Computed values

At the DFT (r2SCAN) level, Mg2O4Ta (P1, #1) shows a computed energy band gap of 0.9 eV. At the hybrid DFT (HSE06) level, Ti2O3 (Immm) shows a computed energy band gap of 0.0 eV. In experiments on Ti2O3 (R-3c), the band gap is 0.1 eV. At the hybrid DFT (HSE06) level, O4PtSn (P2/m, #10) shows a computed energy band gap of 1.5 eV. According to DFT (r2SCAN), Co7Si (Fmm2, #42) has a computed energy band gap of 0.0 eV. At the hybrid DFT (HSE06) level, B2BeC2 (Pmmn, #59) shows a computed energy band gap of 1.1 eV. According to hybrid DFT (HSE06), berlinite (AlPO4) (P3121) has a computed energy band gap of 7.7 eV. Experimentally, AlPO4 (phase not stated) has an optical gap of 8.1 eV. At the DFT (r2SCAN) level, Ge3Mn5Nb4 (C2/m, #12) shows a computed energy band gap of 0.0 eV. At the DFT (r2SCAN) level, Hf3NbFe2 (Fd-3m) shows a computed energy band gap of 0.0 eV. According to r2SCAN+U, T′-CuNd2O4 (remark: 4f levels left out) has a computed energy band gap of 0.8 eV. At the DFT (r2SCAN) level, Ni3SiTa (Imm2, #44) (spin polarization neglected) shows a computed energy band gap of 0.0 eV. According to hybrid DFT (HSE06), Cd3Mg2S5 (C2, #5) has a computed energy band gap of 3.0 eV. At the r2SCANh level, Ag2BF6 (Pm, #6) shows a computed energy band gap of 1.0 eV. At the G0W0 with spin-orbit coupling level, PbSe3Ti (Pnma, #62) shows a computed energy band gap of 0.8 eV. According to r2SCAN+U+rVV10, CrO4SeSn (P-1, #2) has a computed energy band gap of 2.0 eV. At the r2SCAN+rVV10 level, rammelsbergite (As2Ni) shows a computed energy band gap of 0.0 eV. In experiments on it, the band gap is 0.05 eV (β, rammelsbergite, marcasite type, ceramic, thermal gap, approximate, from data at 400-500 K, resistivity vs temperature). At the DFT (r2SCAN) level, Fe4NiPt2Ga (I4/mmm) shows a computed energy band gap of 0.0 eV. At the hybrid DFT (HSE06) level, GaTiPN4 (I-4) shows a computed energy band gap of 3.4 eV. At the DFT (r2SCAN) level, Fe8MoTi3 (R3m, #160) shows a computed energy band gap of 0.0 eV. At the hybrid DFT (HSE06) level, Al2F8Sr (Cmmm, #65) shows a computed energy band gap of 9.4 eV. At the hybrid DFT (HSE06) level, Ge3N4 (Imma) shows a computed energy band gap of 2.0 eV. According to PBE0, TlMg2OsO6 (C2) has a computed energy band gap of 3.0 eV. At the r2SCAN+U level, Fe2O3 (Pna21, #33) shows a computed energy band gap of 2.2 eV. Experiment gives Fe2O3 (Pna21) a band gap of 2.1 eV (film, Tauc plot). According to hybrid DFT (HSE06), SiTe2 (I-42d, #122) has a computed energy band gap of 1.8 eV. According to r2SCAN+rVV10, MgSe2 (R-3m, #166) has a computed energy band gap of 0.2 eV. According to DFT (r2SCAN), GeO6W2 (Pmc21, #26) has a computed energy band gap of 0.0 eV. According to DFT (r2SCAN), PtTe (R-3m, #166) has a computed energy band gap of 0.0 eV. Measurements on PtTe (R-3m) find a band gap of 0 eV (a metal, no gap). According to hybrid DFT (HSE06), CMgN2 (R-3m, #166) has a computed energy band gap of 5.0 eV. At the an optimally tuned hybrid with spin-orbit coupling level, FI3N2O2Y2Zr2 (Pmmn, #59) shows a computed energy band gap of 3.2 eV. At the DFT (r2SCAN) level, Be4CaMgP4 (P-3m1, #164) shows a computed energy band gap of 0.9 eV. According to DD-RSH-CAM with spin-orbit coupling, NbO5P (C2/c, #15) has a computed energy band gap of 6.0 eV. At the r2SCAN+U+rVV10 level, NiO6Sb3 (P-3, #147) shows a computed energy band gap of 2.5 eV. According to r2SCAN+rVV10, MgSb2SiTe6 (R-3, #148) has a computed energy band gap of 0.0 eV.